Calculated properties

DFT (r2SCAN) run on ZrNi4As2 in P42/mnm finished: compression modulus = 187 GPa
DFT (r2SCAN) run on CoGeS in P2_1/c finished: compression modulus = 139 GPa
DFT (r2SCAN) run on Zn2CdTe3 in Cc finished: compression modulus = 46 GPa
DFT-PBEsol run on La3Ni2Ge2 in Pbcm finished: compression modulus = 82 GPa
r2SCAN+U run on zircon-type VErO4 finished: compression modulus = 150 GPa [observed: bulk modulus 134 GPa (single crystal, single-crystal XRD in helium)]
DFT (r2SCAN) run on HfCaO3 in Cmcm finished: compression modulus = 153 GPa
r2SCAN+rVV10 run on Bi2MgBa in I4/mmm finished: compression modulus = 35 GPa
r2SCAN+D4 run on BiTeBr in P3m1 finished: compression modulus = 20 GPa [observed: bulk modulus 22 GPa (ordered layered BiTeI-type, P3m1, powder, 300 K, high-pressure X-ray diffraction)]
DFT (r2SCAN) run on Fe2BaAs2 in I4/mmm finished: compression modulus = 60 GPa [observed: bulk modulus 65.7 GPa (tetragonal ThCr2Si2-type, 300 K, high-pressure synchrotron powder XRD)]
DFT (r2SCAN) run on Ga6La2Sr in P6/mmm finished: compression modulus = 63 GPa
r2SCAN+U run on CrSb3P6O24 in R3 finished: compression modulus = 72 GPa
DFT (r2SCAN) run on GdVO4 in I41/a finished: compression modulus = 151 GPa [observed: GdVO4 (I41/amd): bulk modulus 114.6 GPa (powder, ultrasonic measurements)]
DFT (r2SCAN) run on Mg2Ba in P6_3/mmc finished: compression modulus = 23 GPa
DFT (r2SCAN) run on Sn3InY2 in Amm2 finished: compression modulus = 61 GPa
DFT (r2SCAN) run on Zn2MoHf3 in Cmmm finished: compression modulus = 130 GPa
DFT (r2SCAN) run on AlAg8 in I4/mmm finished: compression modulus = 106 GPa
DFT (r2SCAN) run on ZnBaOTe in Cmcm finished: compression modulus = 46 GPa
DFT (r2SCAN) run on Rh2CaB2 in Fddd finished: compression modulus = 162 GPa
r2SCAN+rVV10 run on GaCu3Te4 in Pmn2_1 finished: compression modulus = 61 GPa
r2SCAN+U run on MgNi4O9 in P2/c finished: compression modulus = 78 GPa
DFT (r2SCAN) run on VCuF6 in P-1 finished: compression modulus = 30 GPa
DFT (r2SCAN) run on In3Pt2 in P-3m1 finished: compression modulus = 128 GPa
DFT (r2SCAN) run on Ir6SrB4 in P6/mmm finished: compression modulus = 231 GPa
DFT (r2SCAN) run on B19 IrW in Pmma finished: compression modulus = 359 GPa
r2SCAN+rVV10 run on beta-HfSrS3 finished: compression modulus = 81 GPa
DFT (r2SCAN) run on Co5Fe11 in Pm-3m finished: compression modulus = 200 GPa
r2SCAN+rVV10 run on In2Mg2Te5 in P-3m1 finished: compression modulus = 30 GPa
r2SCAN+rVV10 run on Pt2Te in P6_3/mmc finished: compression modulus = 171 GPa
DFT (r2SCAN) run on Ni2Hf2Si3 in Cmcm finished: compression modulus = 180 GPa
r2SCAN+rVV10 run on AgZnInTe3 in Cc finished: compression modulus = 47 GPa
DFT (r2SCAN) run on ScPd5Sb in P4/mmm finished: compression modulus = 148 GPa
DFT (r2SCAN) run on In2Zr9Hf in P4/mmm finished: compression modulus = 98 GPa